Calculated properties

compound  space group  system  experimental value  theory  remark  highest optical phonon frequency at Γ [cm^-1]
wurtzite SiGe  P63mc  -2.4% uniaxial strain along [11-20]  Si0.5Ge0.5 (diamond-type random alloy, Fd-3m): highest zone-centre phonon = 490 cm⁻¹ (film, 300 K, Raman scattering)  DFT (PBEsol)  without LO-TO splitting  413